Calculations on the (105) facet of GaGeMn2Sc in I4mm, No. 107 with DFT-r2SCAN yield a surface energy of 1.28 J m-2. Calculations on CFe2GeSc in Cmcm, No. 63 with DFT-PBEsol yield a volume of 12.4 Å3/atom. With DFT-HSE06, we obtain for CoLi2O12P4 in Pnma, No. 62 (remark: the magnetic order is undecided) a net magnetization of 0.00 μB/atom. With DFT-r2SCAN, we obtain for FeS in P2/c, No. 13 a magnetic energy difference ΔE = E_other − E_FM (lowest-energy other order) of -153 meV per magnetic atom. When FeO2Rb (Pbca) is measured, the ordered moment is 3.925 μB (for Fe, neutron powder diffraction). With r²SCAN+U, we obtain for FeO2Rb in Cc, No. 9 a largest local moment of 3.67 μ_B, a magnetization of 0.00 T and a magnetic energy difference ΔE = E_other − E_FM (lowest-energy other order) of -329 meV per magnetic atom. With DFT-r2SCAN, we obtain for HfIn2O5 in P-1, No. 2 a mass density of 8.07 g/cm³, an energy relative to competing phases of 68 meV atom⁻¹ and an atomisation energy per atom of 5.69 eV/atom. Calculations on NbNi2Ti in P3m1, No. 156 with DFT-r2SCAN yield an E_form of -0.28 eV/atom. With DFT-r2SCAN, we obtain for LiAlH4 in Pnc2 a K_0 of 42 GPa.